Crystal	Symmetry	Case	Method	Remark	Result	experiment
Hf₃MgN₄	P6₃/mmc, No. 194	-	r2SCAN	-	elastic shear modulus 167 GPa; Young's modulus 403 GPa	-
RhH₃	P4/nmm, No. 129	-	r2SCAN	-	enthalpy of formation 0.04 eV per atom	-
NbTaO₃F₃	R3m, No. 160	-	r2SCAN	-	crystal density 5.04 g/cm^3; energy of cohesion 6.39 eV per atom; total density of states (TDOS) at E_F 0.232 per eV per atom	-
HfLu₃N₄	Pm3̄m, No. 221	-	PBEsol	-	magnetic moment 0.00 μB/atom	-
ZrSc₃H₄S₂	P3m1, No. 156	-	PBEsol	-	elastic shear modulus 57 GPa; Young's modulus 148 GPa	-
Cu₂Y₂O₅	P6̄2m, No. 189	-	r²SCAN+U	-	magnetic moment 0.00 μB/atom	-
Bi₃Na₆K₂Rb	P3̄m1, No. 164	-	r²SCAN+rVV10	-	bulk modulus K 19 GPa	-
VMg₃O₄	Cmmm, No. 65	temperature: 300, grain: 20	Boltzmann equation in r²SCAN+U	without scattering by spins	orientation-averaged phonon thermal conductivity at T = 300 K from r²SCAN+U Boltzmann transport calculations 31.03 W/mK; lowest directional κ_L at 300 K (r2SCAN+U, phonon BTE) 27.56 W/mK; ratio of κ_ph along the most conductive direction to that along the least conductive (300 K, Boltzmann equation, r²SCAN+U) 1.26; r2SCAN+U direction-averaged lattice thermal conductivity κ_L for 20 nm grains at 300 K 10.8 W/mK	-
TeSeO₄	Ima2, No. 46	-	HSE06	-	magnetic moment 0.00 μB/atom	-
VAgRb₂Se₄	P4₂/nnm, No. 134	-	r²SCAN+rVV10	-	average volume per atom 28.6 Å³/atom	VAgRb2Se4 (Fddd): volume 30.71 Å³/atom (diffraction)
Mo₃V₂O₁₄	P1, No. 1	-	r²SCAN+U	-	high-frequency dielectric constant ε_∞ 5.42; minimum optical vibrational frequency 30 cm^-1; highest phonon frequency at Γ with the non-analytical term correction 1066 cm^-1; largest principal component of the Born dynamical charge on molybdenum 10.43 e; largest principal refractive index 2.57	-
beta-V₂O₅	-	-	HSE06	-	theoretical minimum direct energy gap 3.21 eV	V2O5 (Pmmn): smallest direct gap 2.3 eV (powder, diffuse reflectance)
CdGa2SnAs4	I-42m	-	HSE06	-	theoretical bandgap energy 0.63 eV	-
WV₂O₈	P2₁2₁2₁, No. 19	-	r²SCAN+U	-	bulk modulus K 43 GPa	-
rutile NbO2	P42/mnm	(100) surface	r²SCAN+rVV10	-	surface energy γ 1.47 J m-2	-
AlBAs₂	I4̄2d, No. 122	-	r2SCAN	-	crystal density 4.35 g/cm^3; E_compound − E_competing phases 152 meV/atom; energy of cohesion 4.10 eV per atom	-
ordered Ba₀.₅Ca₀.₅Al₄	P4/mmm, No. 123	-	r2SCAN	-	lowest zone-center optical phonon frequency 48 cm^-1; ω_max(Γ) without LO-TO splitting 396 cm^-1	-
GeVO4	I41md	-	r²SCAN+U	-	magnetic moment 0.00 μB/atom	-
Zr2SiN4	Fd-3m	-	r2SCAN	-	enthalpy of formation -1.32 eV per atom	-
AlGaZnGeAs₄	I4̄, No. 82	-	HSE06	-	theoretical minimum direct energy gap 1.30 eV	-
CdMg₂As₂	I4₁/acd, No. 142	-	r2SCAN	-	average volume per atom 24.3 Å³/atom	-
SmLaO₂Te	P3m1, No. 156	-	HSE06	-	enthalpy of formation -3.04 eV per atom	-
TiCa₂GeO₆	R3, No. 146	(21̄1̄3) slab	r2SCAN	-	surface energy γ 0.92 J m-2	-
LuRbF₄	P2₁/c, No. 14	-	r2SCAN	-	enthalpy of formation -3.94 eV per atom	-
YTcRu	Cmcm	-	r2SCAN	-	average volume per atom 18.0 Å³/atom	-
InCu₃O₆	Cmmm, No. 65	-	HSE06	without scattering by spins, k-mesh untested	BTE-calculated a-axis lattice thermal conductivity κ_L at T = 300 K at the HSE06 level 13.08 W/mK; HSE06-BTE κ_l ∥ b at 300 K 11.49 W/mK; HSE06 κ_ph(300 K) along the crystallographic c axis from the Peierls–Boltzmann equation 14.15 W/mK; direction-averaged LTC in the isotopically pure limit at 300 K (phonon BTE at the HSE06 level) 12.99 W/mK; κ_L along the highest-κ_L direction (BTE, HSE06, 300 K) 14.15 W/mK	-
CO2	Pa-3	-	the Bethe-Salpeter equation for an X-ray absorption spectrum (on r²SCAN's bands)	-	O K-edge XANES first-peak cross section (BSE) 6.24 Mb	-
InWN2	P-6m2	-	PBEsol	-	elastic shear modulus 101 GPa; Young's modulus 259 GPa	-
ordered ZnI₂.₅Cl₀.₅	P2₁/m, No. 11	-	r²SCANh	-	theoretical minimum direct energy gap 2.34 eV; theoretical SOC-corrected band gap 2.26 eV; crystal density 4.25 g/cm^3; E_compound − E_competing phases 14 meV/atom	-
Cu₄MnY	F4̄3m, No. 216	-	r2SCAN	-	average volume per atom 14.9 Å³/atom	-
MgSi₂C₂	P6̄m2, No. 187	-	HSE06	-	valence band complexity factor N_v*K* from HSE06 19.3; HSE06 hole effective mass along the lightest direction 0.15 m₀; HSE06 hole effective mass along the heaviest direction 2.10 m₀; minimum vertical separation between the two highest valence bands near the VBM (HSE06) 1.95 eV; assured p-type complexity factor at the HSE06 level 19.3; assured hole density-of-states effective mass (HSE06) 2.80 m₀	-
Pd₃Zn₂O₈	R3̄m, No. 166	NM calculation	r²SCAN+U	-	crystal density 6.55 g/cm^3	-